DFT (PBEsol) run on rhombohedral manganese monosulfide (MnS) (R-3m), (0001) in-plane biaxial strain of -3.6% finished: volume = 15 Å³/atom [experiment: unstrained MnS (F-43m): volume 21.95 Å³/atom (diffraction)]
PET-OMat-S (machine-learned potential) run on Mg3ZnTe4 (R-3m) finished: volume = 26 Å³/atom
DFT (r2SCAN) run on trigonal W2S3Se (P-3m1), P-3m1 ordering, 20% unlike pairs (remark: doubtful: it includes the strain energy of another functional's geometry) finished: formation energy per atom = -0.8 eV/atom
DFT (PBEsol) run on LuAl3 (Pm-3m), on the lattice of ScAl3 finished: density of states within about 0.2 eV of the Fermi energy = 0.310 states/eV per atom, average Fermi velocity = 7.724 10⁵ m/s
EAM (force field) run on orthorhombic TiTaW2 (Cmm2) finished: K_0 = 204 GPa
MACE-MPA-0 (machine-learned potential) run on monoclinic TiNiTe4 (P2/m) finished: G_Hill = 14.73 GPa, Young's modulus (Voigt–Reuss–Hill average) = 38.79 GPa
PET-OMAD-S (machine-learned potential) run on hexagonal AgCu2Sn (P-6m2), (0001) in-plane biaxial strain of +0.8% finished: volume = 17 Å³/atom
PBE+D3(BJ) run on monoclinic TiSnP2I2 (Pm) finished: density of states within about 0.2 eV of the Fermi energy = 0.352 states/eV per atom
DFT (PBEsol) run on orthorhombic TaNbAsP (Imm2), ε_[100] = +3%, uniaxial finished: calculated bandgap energy = 0.0 eV
PBE+D3(BJ) run on tetragonal Zr2CS2 (I4/mmm) finished: formation energy per atom = -0.9 eV/atom
DFT (r2SCAN) run on monoclinic GeSiN2O (P21), (010) in-plane biaxial strain of -1.5% finished: calculated direct band gap = 4.679 eV
DFT (PBEsol) run on cubic Al4SbP3 (P-43m), ε_[001] = +2%, uniaxial finished: volumetric mass density = 2.961 g cm⁻³, mean nearest-neighbor separation = 2.430 angstrom, minimum first-shell distance around Sb = 2.578 angstrom, longest Sb bond length in the first coordination shell = 2.578 angstrom, mean lateral strain ε_lat = -0.654 %
DFT (PBE) run on Y2ScInN4 (I-4m2), +4.5% biaxial strain in the (001) plane (remark: without LO-TO splitting) finished: highest phonon wavenumber at q = 0 (without LO–TO splitting) = 521 cm^-1
DFT (r2SCAN) run on orthorhombic HfZr3O8 (Pmm2), +2.4% (100) biaxial strain, out-of-plane dimension fixed finished: mean nearest-neighbor separation = 2.068 angstrom, minimum first-shell distance around Hf = 2.051 angstrom, longest Hf bond length in the first coordination shell = 2.070 angstrom
DFT (PBEsol) run on trigonal In4B2NSb5 (P3m1) finished: volumetric mass density = 6.576 g cm⁻³, mean nearest-neighbor separation = 2.445 angstrom, a = 3.466 angstrom, c-axis lattice parameter = 26.80 angstrom, mean distance between the B site and its first-shell neighbors = 2.044 angstrom
PET-OMat-S (machine-learned potential) run on rhombohedral BaFe2HfO6 (R3) finished: volume = 13 Å³/atom
revTPSS run on Sn3Ge2 (P4/mbm), +1% uniaxial strain along [110] finished: volume = 23 Å³/atom
DFT (PBEsol) run on scheelite-type calcium selenate finished: volume = 12 Å³/atom
PET-OMat-S (machine-learned potential) run on monoclinic Hf3Zr2C5 (C2/m), ε_[001] = +1.6%, uniaxial finished: volume = 13 Å³/atom
hybrid DFT (HSE06) run on rhombohedral Li2MgC2O6 (R-3) finished: calculated bandgap energy = 6.5 eV
GW (G0W0 from PBEsol) run on orthorhombic TiGeO4 (Cmmm), at 2.5 GPa finished: calculated direct band gap = 2.996 eV
vdW-DF-cx run on CoAgGa (P3m1), no spin finished: volume = 14 Å³/atom
DFT (r2SCAN) run on trigonal CdHgSSe (P3m1), (0001) in-plane biaxial strain of -3% finished: strain energy E_s = 14.31 meV atom⁻¹, mean in-plane normal stress in the tension-positive convention = -2.708 GPa
WC run on tetragonal titanium(I) fluoride (TiF) (P42/mmc), at 10 GPa finished: density of states within about 0.2 eV of the Fermi energy = 0.984 states/eV per atom, average Fermi velocity = 2.664 10⁵ m/s